First-principles data

## CuAl [P63/mmc]
DFT-PBEsol results
mass per unit volume: 5.649 g/cm³
mean nearest-neighbour distance: 2.578 Å
lattice constant a: 2.750 Å
cell parameter along the c axis: 8.125 Å
average of the 12 shortest interatomic distances from the Cu site: 2.664 Å
measured: CuAl (η, C2/m): density = 5.31 g/cm³

## rock-salt BaSe [Fm-3m], +0.75% biaxial strain in the (001) plane
DFT-PBEsol results
mass per unit volume: 5.030 g/cm³
mean nearest-neighbour distance: 3.272 Å
smallest first-neighbour distance of selenium: 3.272 Å
longest Se–neighbour distance in the first coordination sphere: 3.303 Å
lattice strain perpendicular to the (001) planes: -0.209 %
measured: unstrained BaSe (cubic, Fm-3m): density = 5.02 g/cm³ (298 K)

## TaRuRhAl [P4mm]
DFT (r2SCAN) results
mass per unit volume: 11.75 g/cm³
mean nearest-neighbour distance: 2.618 Å
lattice constant a: 3.003 Å
cell parameter along the c axis: 6.454 Å
average of the 14 shortest interatomic distances from the Ta site: 2.883 Å

## IrPt [P4/mmm]
DFT-PBEsol results
mass per unit volume: 22.16 g/cm³
mean nearest-neighbour distance: 2.734 Å
average distance from Pt to its 12 nearest neighbors: 2.738 Å
average distance from Ir to its 12 nearest neighbors: 2.738 Å

## D022 TiAl3
DFT-PBEsol results
mass per unit volume: 3.435 g/cm³
mean nearest-neighbour distance: 2.698 Å
lattice constant a: 3.816 Å
cell parameter along the c axis: 8.551 Å
average of the 12 shortest interatomic distances from the Ti site: 2.810 Å
measured: density = 3.4 g/cm³, a = 3.84, c = 8.596 Å (tI8)

## B2 TiOs [Pm-3m]
DFT-PBEsol results
mass per unit volume: 13.78 g/cm³
mean nearest-neighbour distance: 2.651 Å
lattice constant a: 3.061 Å
average of the 8 shortest interatomic distances from the Ti site: 2.651 Å
measured: a = 3.08 Å (diffraction)

## Ti2TaNbC4 [P4/mmm]
DFT-PBEsol results
mass per unit volume: 8.270 g/cm³
mean nearest-neighbour distance: 2.175 Å
lattice constant a: 3.099 Å
cell parameter along the c axis: 8.733 Å
average of the 6 shortest interatomic distances from the Ti site: 2.189 Å

## antiperovskite MgCNi3, -3.6% biaxial strain in the (001) plane
DFT-PBEsol results
mass per unit volume: 6.897 g/cm³
mean nearest-neighbour distance: 1.992 Å
smallest first-neighbour distance of magnesium: 2.571 Å
longest Mg–neighbour distance in the first coordination sphere: 2.654 Å
lattice strain perpendicular to the (001) planes: 2.530 %

## In3GaAs4 [P-4m2]
DFT-PBEsol results
mass per unit volume: 5.523 g/cm³
mean nearest-neighbour distance: 2.577 Å
lattice constant a: 4.230 Å
cell parameter along the c axis: 11.99 Å
average of the 4 shortest interatomic distances from the As site: 2.594 Å

## TiNbTaAl5 [P4/mmm]
DFT (r2SCAN) results
mass per unit volume: 5.873 g/cm³
mean nearest-neighbour distance: 2.789 Å
lattice constant a: 3.944 Å
cell parameter along the c axis: 8.301 Å
average of the 12 shortest interatomic distances from the Ta site: 2.845 Å

## LaAl2Ge2 [P-3m1]
DFT-PBEsol results
mass per unit volume: 5.104 g/cm³
mean nearest-neighbour distance: 2.661 Å
lattice constant a: 4.279 Å
cell parameter along the c axis: 6.938 Å
average of the 6 shortest interatomic distances from the La site: 3.095 Å
measured: a = 4.297, c = 7.013 Å (powder, X-ray diffraction)

## Rh3Ni [P-6m2]
DFT-PBEsol results
mass per unit volume: 11.84 g/cm³
mean nearest-neighbour distance: 2.572 Å
lattice constant a: 2.663 Å
cell parameter along the c axis: 8.389 Å
average of the 12 shortest interatomic distances from the Rh site: 2.641 Å

## BaSrCd4As4 [C2/m]
DFT-PBEsol results
mass per unit volume: 6.224 g/cm³
mean nearest-neighbour distance: 2.810 Å
lattice constant a: 16.86 Å
cell parameter along the b axis: 4.483 Å
cell parameter along the c axis: 7.744 Å
conventional-cell β: 117.3 deg

## NaCl-type TlBr
DFT-PBEsol results
mass per unit volume: 6.725 g/cm³
mean nearest-neighbour distance: 3.274 Å
lattice constant a: 6.548 Å
average of the 6 shortest interatomic distances from the Br site: 3.274 Å
measured: TlBr (CsCl type, Pm-3m): density = 7.56 g/cm³; TlBr (Fm-3m): a = 6.56 Å (film)

## CuIr [P4/mmm]
DFT (r2SCAN) results
mass per unit volume: 16.20 g/cm³
mean nearest-neighbour distance: 2.639 Å
average distance from Ir to its 12 nearest neighbors: 2.646 Å
average distance from Cu to its 12 nearest neighbors: 2.646 Å

## cubic KTaO3, -3.6% biaxial strain in the (001) plane
DFT (r2SCAN) results
mass per unit volume: 7.401 g/cm³
mean nearest-neighbour distance: 2.106 Å
smallest first-neighbour distance of potassium: 2.724 Å
longest K–neighbour distance in the first coordination sphere: 2.796 Å
lattice strain perpendicular to the (001) planes: 1.423 %
measured: unstrained KTaO3 (cubic perovskite, Pm-3m): density = 7.012 g/cm³

## hcp Zn
DFT-PBEsol results
mass per unit volume: 7.751 g/cm³
mean nearest-neighbour distance: 2.642 Å
lattice constant a: 2.642 Å
cell parameter along the c axis: 4.634 Å
average of the 12 shortest interatomic distances from the Zn site: 2.708 Å
measured: density = 7.133 g/cm³ (at STP), a = 2.66, c = 4.937 Å (hcp)

## antiperovskite Ni3ZnN
DFT-PBEsol results
mass per unit volume: 8.305 g/cm³
mean nearest-neighbour distance: 2.009 Å
lattice constant a: 3.710 Å
average of the 12 shortest interatomic distances from the Zn site: 2.624 Å
measured: a = 3.765 Å (298 K, powder X-ray diffraction)

## K2PdF4 [P4/mmm]
DFT (r2SCAN) results
mass per unit volume: 3.416 g/cm³
mean nearest-neighbour distance: 2.195 Å
cell parameter along the c axis: 3.425 Å
average first-shell bond length around the F site: 1.972 Å

## Al2Sn [Fm-3m]
DFT (r2SCAN) results
mass per unit volume: 3.908 g/cm³
mean nearest-neighbour distance: 2.877 Å
lattice constant a: 6.645 Å
average of the 4 shortest interatomic distances from the Al site: 2.877 Å

## CsCl-type RuSi
DFT-PBEsol results
mass per unit volume: 8.703 g/cm³
mean nearest-neighbour distance: 2.520 Å
lattice constant a: 2.910 Å
average distance from Si to its 8 nearest neighbors: 2.520 Å
measured: density = 8.5 g/cm³ (β, B2), a = 2.9 Å (α, CsCl type)

## CsCl-type RuTi
DFT-PBEsol results
mass per unit volume: 8.764 g/cm³
mean nearest-neighbour distance: 2.637 Å
lattice constant a: 3.045 Å
average of the 8 shortest interatomic distances from the Ti site: 2.637 Å
measured: a = 3.067 Å (B2)

## VMoN2 [Pmm2]
DFT-PBEsol results
mass per unit volume: 7.945 g/cm³
mean nearest-neighbour distance: 2.091 Å
lattice constant a: 2.719 Å
cell parameter along the b axis: 2.792 Å
cell parameter along the c axis: 4.816 Å
average of the 6 shortest interatomic distances from the V site: 2.083 Å

## TiF2 [Fm-3m]
DFT-PBEsol results
mass per unit volume: 4.311 g/cm³
mean nearest-neighbour distance: 2.206 Å
lattice constant a: 5.096 Å
average of the 4 shortest interatomic distances from the F site: 2.206 Å
measured: a = 5.155 Å (fluorite, 298 K, X-ray powder diffraction); TiF2 (phase not stated): density = 3.7 g/cm³

## BP [P63/mmc]
DFT (r2SCAN) results
mass per unit volume: 3.369 g/cm³
mean nearest-neighbour distance: 2.176 Å
lattice constant a: 3.069 Å
cell parameter along the c axis: 5.049 Å
shortest B nearest-neighbor distance: 2.176 Å
measured: BP (diamond-like, F-43m): density = 2.966 g/cm³

## Cs4ICl3 [Im-3m]
DFT-PBEsol results
mass per unit volume: 4.260 g/cm³
mean nearest-neighbour distance: 3.645 Å
lattice constant a: 8.417 Å
average distance from Cl to its 8 nearest neighbors: 3.645 Å
average distance from I to its 8 nearest neighbors: 3.645 Å

## RbO3F [R3m]
DFT-PBEsol results
mass per unit volume: 2.621 g/cm³
mean nearest-neighbour distance: 1.870 Å
lattice constant a: 5.463 Å
cell parameter along the c axis: 11.21 Å
average of the 3 shortest interatomic distances from the F site: 2.325 Å

## TaAl [P4/mmm]
DFT-PBEsol results
mass per unit volume: 10.54 g/cm³
mean nearest-neighbour distance: 2.803 Å
lattice constant a: 2.803 Å
cell parameter along the c axis: 4.168 Å
average distance from Ta to its 12 nearest neighbors: 2.852 Å

## Mo3Ag [Pm-3m]
DFT-PBEsol results
mass per unit volume: 10.68 g/cm³
mean nearest-neighbour distance: 2.792 Å
lattice constant a: 3.948 Å
average of the 12 shortest interatomic distances from the Ag site: 2.792 Å

## Ag3Pb [Pm-3m]
DFT-PBEsol results
mass per unit volume: 11.47 g/cm³
mean nearest-neighbour distance: 3.006 Å
lattice constant a: 4.251 Å
average distance from Pb to its 12 nearest neighbors: 3.006 Å
average distance from Ag to its 12 nearest neighbors: 3.006 Å

## Ga3Ni2 [P-3m1]
DFT-PBEsol results
mass per unit volume: 8.037 g/cm³
mean nearest-neighbour distance: 2.416 Å
lattice constant a: 4.003 Å
cell parameter along the c axis: 4.863 Å
average first-shell bond length around the Ga site: 2.605 Å
measured: a = 4.05, c = 4.89 Å (D5_13)

## zinc-blende CdSe, +1% biaxial strain in the (001) plane
DFT-PBEsol results
mass per unit volume: 5.620 g/cm³
mean nearest-neighbour distance: 2.639 Å
smallest first-neighbour distance of selenium: 2.639 Å
longest Se–neighbour distance in the first coordination sphere: 2.639 Å
lattice strain perpendicular to the (001) planes: -1.439 %
measured: unstrained CdSe (zincblende, F-43m): density = 5.67 g/cm³